DFT results

BaLaBiCl8 [C2], -1% uniaxial strain along [010] by DFT-PBEsol => d_max from La to its first coordination shell 2.880 Å, mean transverse normal strain 0.292 %
tetragonal yttrium niobate [P-4m2] by GW (G0W0 from PBE) => calculated min. direct gap 3.211 eV [lab value: YNbO4 (monoclinic fergusonite, C2/c): band gap = 4.55 eV (powder, UV-vis diffuse reflectance)]
PbSiN2 [P3m1], -1% biaxial strain in the (0001) plane by DFT (LDA) (remark: doubtful) => CBM effective mass 0.58 mₑ
LiLaTi2O6 [I-42m] by DFT-PBE => a 5.428 Å, unit-cell parameter c 7.814 Å, density ρ 4.869 g/cm^3, average nearest-neighbor distance 2.059 Å, shortest Li–X distance (X in the first shell) 2.420 Å, d_max from Li to its first coordination shell 2.714 Å
tetragonal IrCo4 [I4/mmm] by DFT-PBEsol => E_f 0.1 eV atom⁻¹
BaFe2TiO6 [R3] by PET-OMat-S (machine-learned potential) => B0 136 GPa
monoclinic ZrTa2IrCo8 [Cm] by DFT-r2SCAN => mean density of states in a window of roughly ±0.4 eV centred on EF 1.042 states/eV per atom
hexagonal MoPt9 [P-6m2] by DFT-r2SCAN => mean density of states in a window of roughly ±0.2 eV centred on EF 1.315 states/eV per atom
trigonal ScAlN2 [P3m1], at the lattice parameters of InAlN2 by DFT-PBE => average nearest-neighbor distance 1.990 Å, average nearest-neighbor distance at the 4-coordinate Sc site 2.108 Å
rhombohedral PtCu6 [R-3m], at 2.5 GPa by DFT-PBEsol => atomic volume 12 A^3/atom
MgSiAs2O8 [Amm2], +2% uniaxial strain along [010], other dimensions held by mBJ => CBM effective mass 0.51 mₑ
tetragonal ScGeSe2I [I-4m2] by MACE-MPA-0 (machine-learned potential) => E_f -0.8 eV atom⁻¹
monoclinic ZrHfO4 [P2_1] by MACE-MPA-0 (machine-learned potential) => atomic volume 12 A^3/atom
orthorhombic lithium chromate [Cmcm] by DFT-PBEsol => density ρ 2.895 g/cm^3, average nearest-neighbor distance 1.747 Å, a 5.663 Å, lattice parameter b 8.438 Å, unit-cell parameter c 6.236 Å, mean first-shell distance at the Li site 2.092 Å [lab value: Li2CrO4 (phenacite structure, R-3): density = 2.426 g/cm³]
rhombohedral As2Te2Se [R3m] by SevenNet-l3i5+D3(BJ) (machine-learned potential) (remark: without LO-TO splitting) => highest phonon wavenumber at q = 0 (without LO–TO splitting) 213 cm-1
Mo4SeTe7 [Pm] by DFT (LDA) => reciprocal of the direction-averaged inverse hole effective mass 1.500 mₑ